Simulation summary

Compound & Space group & System & experimental value & Theory & Remark & Result \\
\hline
Sn$_2$Au$_9$Ca$_3$ & C2/m, no. 12 & neutral He$_{\mathrm{i}}$ center, 28-atom supercell, referenced to the pure elements & - & r²SCAN+SOC & doubtful: it includes the strain energy of another functional's geometry & formation energy 1.11 eV \\
Nb$_2$Ba$_4$O$_9$ & P6$_3$/m, no. 176 & - & - & LDA & doubtful: it includes the strain energy of another functional's geometry & formation energy -3.21 eV/atom \\
GaS & Pnnm, no. 58 & - & GaS (hexagonal (lamellar), P63/mmc): density 3.86 g/cm³ & r2SCAN & - & lattice constant a 5.475 Å; lattice constant b 9.136 Å; lattice constant c 3.653 Å; density 3.700 g/cm³; mean distance to the nearest neighbour 2.318 Å; shortest distance between two atoms 2.318 Å \\
Nb5Mo4Co & P4/mmm & (110) surface, 9.0 Å film & - & HSE06 & - & theoretical band gap 0.00 eV \\
stannite ZnCu$_2$GeSe$_4$ & - & Co$_{\mathrm{Cu}}$ center, 1/8 substitution & - & r2SCAN & doubtful: the moment doesn't fit the electron count, so bands are partly filled on this k-mesh & net spin moment of the cell 2.37 μB; largest spin moment on one atom 2.203 μB \\
InCuFe2Se4 & I-42m & - & - & HSE06 & - & theoretical widest gap near the Fermi level 1.688 eV; theoretical gap between filled and empty levels 1.688 eV; largest spin moment on one atom 3.513 μB \\
In$_4$CdAs$_4$Se & R3m, no. 160 & (11$\bar{2}$0) face, 6.5 Å thin film & - & r2SCAN & - & ionization potential 5.22 eV \\
A15 IrV$_3$ & - & - & volume 13.70 Å³/atom (diffraction) & r2SCAN & - & volume 13.5 Å³/atom \\